C2H4N4 (Cc): theory against experiment

### Volume
| source | value | notes |
|---|---|---|
| PBEsol+D3 | 9.058 Å³/atom | calculated |
| r2SCAN+rVV10 | 9.32 Å³/atom | calculated |
| r2SCAN+D3(BJ) | 9.29 Å³/atom | calculated |
| PET-MAD-S 1.6+D3(BJ) (machine-learned potential) | 9.608 Å³/atom | calculated |
| rVV10 | 9.609 Å³/atom | calculated |
| r²SCAN | 10.27 Å³/atom | calculated |
| expt. | 10.35 Å³/atom | 296 K, diffraction |